Relaxed structures from a DFT study of InN (P63mc) with S on 2.78% of the N sites (8.9×10²⁰ cm⁻³); periodic array of neutral dopants, at the undoped r2SCAN lattice

They can include metastable forms, forms that only their symmetry keeps from distorting, and reference structures, such as a clean host or a free molecule. Many lattices were held, and may come from another functional.

A doped cell (36 In, 35 N and 1 S atoms), relaxed in r2SCAN on the undoped crystal's lattice:
72
Lattice="5.3212 -9.2165 0 -5.3212 -9.2165 0 0 0 -11.4437" pbc="T T T"
S 0 -16.384 -9.331
N -1.797 -13.292 -9.302
N 1.798 -13.292 -9.302
N -3.541 -10.27 -9.301
N 3.542 -10.271 -9.301
N 0 -10.24 -9.285
N -1.744 -7.158 -9.302
N 1.745 -7.158 -9.302
N 0 -4.096 -9.283
In -1.773 -11.264 -8.6
In 1.774 -11.264 -8.6
In 0 -8.192 -8.6
In -1.768 -5.117 -8.592
In 1.769 -5.117 -8.592
In 0.001 -2.054 -8.592
In 0 -14.059 -8.48
In -3.308 -8.33 -8.48
In 3.309 -8.33 -8.48
N 0 -14.311 -6.362
N -1.77 -11.263 -6.434
N 1.771 -11.263 -6.434
N -3.524 -8.206 -6.362
N 0 -8.196 -6.434
N 3.525 -8.206 -6.362
N -1.771 -5.119 -6.43
N 1.772 -5.119 -6.43
N 0 -2.051 -6.429
In 0.001 -16.385 -5.742
In -1.803 -13.297 -5.711
In 1.804 -13.297 -5.711
In -3.548 -10.274 -5.711
In 3.549 -10.274 -5.711
In 0 -10.241 -5.731
In -1.744 -7.151 -5.71
In 1.745 -7.151 -5.711
In 0.001 -4.096 -5.729
N 0.001 -16.385 -3.556
N -1.795 -13.301 -3.56
N 1.796 -13.301 -3.56
N -3.547 -10.266 -3.56
N 3.548 -10.266 -3.56
N 0.001 -10.241 -3.564
N -1.752 -7.156 -3.56
N 1.752 -7.156 -3.56
N 0.001 -4.096 -3.563
In 0.001 -14.3 -2.945
In -1.767 -11.261 -2.859
In 1.768 -11.261 -2.86
In -3.515 -8.211 -2.946
In 0.001 -8.2 -2.859
In 3.516 -8.211 -2.945
In -1.765 -5.116 -2.859
In 1.766 -5.116 -2.859
In 0.001 -2.057 -2.859
N 0.001 -14.295 -0.774
N -3.511 -8.213 -0.775
N 3.512 -8.213 -0.775
N -1.771 -11.263 -0.696
N 1.772 -11.263 -0.696
N 0.001 -8.195 -0.696
N -1.773 -5.12 -0.693
N 1.774 -5.12 -0.693
N 0.001 -2.048 -0.692
In 0.001 -16.385 -0.398
In -1.772 -13.313 -0.029
In 1.773 -13.313 -0.029
In -3.547 -10.238 -0.029
In 0.001 -10.241 -0.011
In 3.548 -10.238 -0.029
In -1.774 -7.17 -0.03
In 1.775 -7.17 -0.029
In 0 -4.096 -0.004
